First-principles data

## Lu4Se3S [Pm-3m]
DFT-r2SCAN results
bulk modulus: 97 GPa

## rock-salt TlCl [Fm-3m]
MACE-MPA-0 (machine-learned potential) results
volume: 35 Å³/atom
measured: TlCl (Pm-3m): volume = 29.68 Å³/atom (diffraction)

## Pd3PtGe2Si2 [Pm, No. 6]
DFT-PBE results
volume: 16 Å³/atom

## WSeTe [P-3m1], sheet, 1 layer
DFT-r2SCAN results
remark: doubtful
electron affinity: 4.0 eV

## ZrWSi [Ima2], (010) surface, 6.2 Å film
DFT-PBEsol results
density of states within about 0.2 eV of the Fermi level: 1.166 states/eV per atom

## Ge3Si2C [P3m1, No. 156], Sb atom occupying a Si lattice site (Sb_{Si}) (next to 4 Ge), site fraction 1/8
GFN1-xTB (tight binding) results
density of states within about 0.4 eV of the Fermi level: 0.204 states/eV per atom

## MgInAlO4(11-20) surface [R3m, No. 160], slab thickness = 6.6 Å
MACE-MPA-0+D3(BJ) (machine-learned potential) results
surface energy: 1.4 J/m2

## HfSnSi2O8 [I-4m2], Al substituting for Si (site 2 of 2), 1 in 6
DFT-PBEsol results
remark: doubtful
net spin moment of the cell: 0.487 μB
largest spin moment on one atom: 0.041 μB

## rhombohedral graphite (C) [R-3m], sheet, 1 layer
DFT-r2SCAN results
remark: doubtful
work function: 4.3 eV
measured: C (graphene monolayer, P63/mmc): work function = 4.65 eV (monolayer, ultraviolet photoemission spectroscopy)

## HfThSi2O8 [I-4m2, No. 119]
DFT-PBEsol results
hole mass (harmonic mean over directions): 1.210 m_e
shear modulus (Hill average): 77.67 GPa
Young's modulus (Hill average): 205.9 GPa
highest zone-centre vibration of the computed cell: 997.0 cm⁻¹
energy of mixing from ThSiO4 and HfSiO4 in the I41/amd structure: 65.05 meV/atom
Poisson's ratio (Hill average): 0.326

## HfTiO4(001) surface [P2/c, No. 13], slab thickness = 7.7 Å
DFT-PBE results
ionization energy: 6.1 eV

## Li3AgPd2H4 [Amm2, No. 38]
PET-MAD-S 1.6 (machine-learned potential) results
volume: 10 Å³/atom

## Na2H6SeSO10 [P1, No. 1], Pb atom occupying a Na lattice site (Pb_{Na}) (site 1 of 2), site fraction 1/4
DFT-r2SCAN results
net spin moment of the cell: 1 μB
largest spin moment on one atom: 0.238 μB

## AlPO4 [P21], (001) surface, 4.5 Å film
PBE+D3 results
ionization energy: 8.2 eV

## NaS [P31m, No. 157], neutral native Na interstitial (Na_{i}), S-rich case, periodic cell with 36 atoms
rSCAN results
remark: doubtful: it includes the strain energy of another functional's geometry
formation energy: 2.0 eV

## InBAlAs3 [Imm2], (100) surface, 3.8 Å film
DFT-HSE06 results
theoretical band gap: 1.3 eV

## Ti2IrCo2Al(010) surface [Amm2, No. 38], slab thickness = 5.6 Å
DFT-PBEsol results
work function: 4.5 eV

## Lu3Sc5Te [P-62m]
DFT-r2SCAN results
density of states within about 0.4 eV of the Fermi level: 1.035 states/eV per atom
energy of mixing from Lu8Te and Sc8Te in the P-62m structure: 0.722 meV/atom

## Ga3AlSb2As2 [P-4m2], Pb substituting for Al, 1 in 4
DFT-PBEsol results
substitution energy: 1.2 eV

## Na3Cl2Br(110) surface [I4/mmm, No. 139], slab thickness = 8.6 Å
r²SCAN+D3(BJ) results
theoretical smallest direct gap: 5.615 eV

## In2AlP2As(11-20) surface [P3m1, No. 156], slab thickness = 6.2 Å
r²SCAN+D3(BJ) results
theoretical band gap: 0.9 eV

## Al5GaN4P2 [P31m, No. 157], Pb atom occupying an Al lattice site (Pb_{Al}) (3-fold site), x_Pb = 20%
DFT-PBEsol results
remark: doubtful
net spin moment of the cell: 0.134 μB
largest spin moment on one atom: 0.022 μB

## TiPdZn2(110) surface [P4/mmm, No. 123], slab thickness = 6.4 Å
DFT-PBEsol results
density of states within about 0.2 eV of the Fermi level: 0.817 states/eV per atom

## Ti2Cu [I4/mmm, No. 139]
MACE-MPA-0 (machine-learned potential) results
formation energy: -0.1 eV/atom
measured: formation enthalpy = -24.6 kJ/mol (calorimetry)